Within MACE-MPA-0 (machine-learned potential), FeCoMn (Pnma) (-1% uniaxial strain along [010]) is found to have a volume per atom of 10.7 Å^3/atom.
Fe2Au5Si (Pbam) was studied in BEEF-vdW (remark: not the ground state), where its net magnetization equals 0.76 μB/atom.
Ga2AlNSb2 (P3m1) was studied in PBEsol, where its E_form equals 0.14 eV atom⁻¹.
Within rev-vdW-DF2, SiS2 (C222_1) is found to have a volume per atom of 23.5 Å^3/atom. In experiments on SiS2 (I-42d), the volume is 21.34 Å³/atom (diffraction).
Within LDA, YNi2B2C (I4/mmm) is found to have a calculated energy gap of 0.00 eV. Experiment gives it a band gap of 0 eV (a metal, no gap).
Zr3TiAs4 (P3m1) (at 2.5 GPa) was studied in PBEsol, where its DOS near E_F (about ±0.2 eV) equals 0.324 states/eV per atom.
CoRh (Pnma) was studied in OFR2, where its net magnetization equals 1.21 μB/atom.
Within MS2, Fe8Al3 (R-3m) (spins ferromagnetic) is found to have a net magnetization of 1.59 μB/atom.
Within PBEsol, B3AlSb3As (Pmm2) is found to have a compression modulus of 93 GPa.
Within r²SCAN-L, NbPt2Se5Te (P3m1) (remark: doubtful: it includes the strain energy of another functional's geometry) is found to have an E_form of -0.48 eV atom⁻¹.
Within PBEsol+DMFT, MnCu4Al5 (P4/mmm) is found to have a highest long-lived on-site d-electron moment in the paramagnetic (PM) phase of 1.053 μ_B, a largest instantaneous d-shell magnetic moment of 2.077 μ_B and a quasiparticle mass renormalisation of 1.950.
tetragonal Cu2CdGeSe4 (+1% biaxial strain in the (001) plane) was studied in PBEsol (remark: doubtful), where its half-trace of the in-plane stress tensor (compression negative) equals 0.702 GPa.
Within LDA, C13H10N4O5 (C2) is found to have a calculated smallest valence-to-conduction band gap at the same k-point of 1.818 eV.
LaCu7O12 (Im-3) was studied in MACE-MPA-0 (machine-learned potential), where its volume per atom equals 10.1 Å^3/atom.
Within HSE06, SrYZn2Ga2 (P-3m1) is found to have a DOS near E_F (about ±0.2 eV) of 0.300 states/eV per atom.
Within LDA, Mo2O2ICl7 (P1) (at 0.5 GPa) is found to have an electron band mass of 1.32 m₀.